{"compound": "CaSnO2S", "space_group": "P4mm", "method": "LAK", "ΔHf [eV per atom]": -2.17}
{"compound": "GaZrCN", "space_group": "R3m", "method": "HSE06 hybrid DFT", "ΔHf [eV per atom]": -0.42}
{"compound": "CuInSSe", "space_group": "I2_12_12_1", "method": "HSE06 hybrid DFT", "theoretical VBM–CBM gap [eV]": 0.98, "expt.": "CuInSSe (alloy, I-42d): band gap 1.2 eV"}
{"compound": "SrH4O2BrCl", "space_group": "Cm", "method": "GGA-PBEsol", "volume [Å3/atom]": 18.2}
{"compound": "scandium gallium aluminum nitride (ScGaAl2N4)", "space_group": "Cmmm", "method": "GGA-PBEsol", "volume [Å3/atom]": 9.4}
{"compound": "CsMgZn3As3", "space_group": "Pmm2", "method": "PET-OMAD-S (machine-learned potential)", "bulk modulus B0 [GPa]": 37}
{"compound": "intermetallic Sr2AgMg", "space_group": "P4/mmm", "method": "r2SCAN meta-GGA", "ΔHf [eV per atom]": -0.13}
{"compound": "tungsten germanide (W7Ge)", "space_group": "Pm-3", "method": "r2SCAN meta-GGA", "electrical resistivity at 300 K [uOhm cm]": 28.8}